Ti3Co3SiGe2 (P-6) / AM05 / cell volume per atom: 13.0 A^3/atom
WIrO4 (P-421m, No. 113), (100) surface, 6.9 Å thin film / PBEsol / average DOS within approximately ±0.2 eV of the Fermi level: 0.369 states/eV per atom
CoNi4 (C2/m), (001) surface, 15.7 Å film / r2SCAN / theoretical energy gap: 0.00 eV
2H-tantalum diselenide / r2SCAN+D3(BJ) / lattice parameter a: 3.448 Å / lattice constant c: 12.78 Å; vs experiment: a = 3.43, c = 12.71 Å (powder X-ray diffraction)
CdZnSSe (P3m1, No. 156), neutral Cd self-interstitial, 36-atom supercell, +1% in-plane biaxial strain, (0001)-oriented in the ordered crystal's frame / HSE06@PBE / theoretical largest energy gap near the Fermi level: 1.095 eV; vs experiment: Cd0.5Zn0.5S0.5Se0.5 (wurtzite, P63mc): band gap = 2.43 eV (film, 300 K, optical transmission)
InGa3Al2P2As4 (P1, No. 1) / PET-MAD-S 1.6 (machine-learned potential) / arithmetic mean of the Voigt and Reuss shear moduli: 39.73 GPa / E_VRH: 99.63 GPa / maximum phonon frequency at Γ (simulation cell): 404.6 cm^-1 / excess enthalpy over a mechanical mixture of Cm In2AlPAs2 and Cm Ga2AlPAs2: 6.710 meV per atom
Heusler TiRu2Al (Fm-3m), Si substituting for Al, 1 in 8 / LDA (remark: doubtful) / average DOS within approximately ±0.4 eV of the Fermi level: 0.657 states/eV per atom
Mg2ZnCl6 (C2/m, No. 12), two-dimensional structure, 1L nanosheet / LDA / conduction band minimum below the vacuum level: 3.16 eV
magnesium orthostannate (Pbam, No. 55), (010) surface, 14.7 Å thin film / SevenNet-l3i5 (machine-learned potential) / surface formation energy: 0.87 J/m^2
1T-SnSSe, two-dimensional structure, 1L nanosheet / r2SCAN+rVV10 (remark: doubtful) / conduction band minimum below the vacuum level: 5.36 eV
Nb2O5 (Pmmn) / HSE06@PBE / theoretical energy gap: 4.18 eV; vs experiment: Nb2O5 (orthorhombic T-phase, Pbam): band gap = 3.42 eV (powder, UV-vis spectroscopy)
MgPb3 (P-6m2) / PBE / lattice parameter a: 3.526 Å / lattice constant c: 11.04 Å / ρ: 9.021 g/cm3 / average distance from each atom to its closest neighbor: 3.319 Å / minimum interatomic distance: 3.250 Å
HfTiN (Cmmm), B substituting for N (next to 4 Hf and 2 Ti), 1 in 8 / PBE / lattice parameter a: 7.066 Å / b-axis lattice constant: 7.582 Å / lattice constant c: 3.183 Å / mean dopant-site bond length (CN = 6): 2.256 Å / lattice volume change on a per-atom basis: 1.938 %
lithium thioantimonite (R-3, No. 148), Pb dopant on a Sb site, 1 out of 4 / PBEsol / lattice parameter a: 7.010 Å / lattice constant c: 19.34 Å / mean dopant-site bond length (CN = 3): 2.823 Å / lattice volume change on a per-atom basis: 0.319 %
SrSnP (P4/nmm, No. 129), (100) surface, 6.5 Å thin film / PBEsol / average distance from each atom to its closest neighbor: 2.619 Å / film thickness (nucleus to nucleus): 4.288 Å / minimum interatomic distance: 2.417 Å
LaTi3Si4 (Pm, No. 6), neutral Si monovacancy (site 2 of 4), 32-site supercell, all Δμ = 0 relative to the elemental phases / PBEsol (remark: doubtful: it includes the strain energy of another functional's geometry) / ΔE_f: 0.78 eV
In4PAs2Sb (Amm2, No. 38) / PBE / theoretical energy of the lowest unoccupied state relative to the highest occupied state: 0.015 eV
MgCdZn2O4 (P3m1, No. 156), neutral O monovacancy (next to 1 Cd and 3 Zn), 32-site supercell, all Δμ = 0 relative to the elemental phases / MACE-MPA-0 (machine-learned potential) / ΔE_f: 3.91 eV
Ba3SrSn4O12 (P-42m, No. 111) / PBEsol / conduction-band effective mass: 0.26 m_e
rock salt indium nitride (Fm-3m, No. 225), (001) surface, 16.3 Å thin film / SevenNet-l3i5 (machine-learned potential) / surface formation energy: 0.62 J/m^2
Ag12Sn3Sb (Pmm2) / r2SCAN / average DOS within approximately ±0.4 eV of the Fermi level: 0.244 states/eV per atom
Zr3Cu4Pb2 (P-62m, No. 189) / optB88-vdW / average DOS within approximately ±0.4 eV of the Fermi level: 0.468 states/eV per atom
sodium plumbite (P212121, No. 19), (010) surface, 10.1 Å thin film / r2SCAN / conduction band minimum below the vacuum level: 1.61 eV
AgPAsI (Pmm2, No. 25), (110) surface, 8.2 Å thin film / PBEsol (remark: doubtful) / average DOS within approximately ±0.2 eV of the Fermi level: 0.164 states/eV per atom
HfSnO4 (I41md, No. 109), (110) surface, 7.2 Å thin film / LAK / IP: 8.15 eV
ZrNbC2 (R-3m, No. 166), (11-20) surface, 6.5 Å thin film / PBE / theoretical energy gap: 0.00 eV
silicon, (001) surface, 6.8 Å film with H-terminated surfaces / LDA / conduction band minimum below the vacuum level: 3.83 eV
HfTi3 (Imm2, No. 44) / PBEsol (remark: doubtful: it includes the strain energy of another functional's geometry) / E_f: 0.04 eV per atom
poitevinite (H2CuSO5), two-dimensional structure, 1L nanosheet / LDA+U (remark: doubtful) / reciprocal of the direction-averaged inverse hole effective mass: 4.499 m_e
BeZn3S3Se (Cm, No. 8) / PBEsol / lattice parameter a: 6.493 Å / b-axis lattice constant: 3.748 Å / lattice constant c: 12.51 Å / ρ: 4.213 g/cm3 / average distance from each atom to its closest neighbor: 2.274 Å / mean interatomic distance between selenium and its 4 nearest neighbouring atoms: 2.335 Å
spinel cadmium indate (Fd-3m, No. 227), neutral Cd monovacancy, 28-site supercell, all Δμ = 0 relative to the elemental phases / SevenNet-l3i5 (machine-learned potential) / ΔE_f: 5.14 eV
ZnCdTe2 (I-42d), (110) surface, 4.5 Å film / PBE0@PBE / IP: 6.24 eV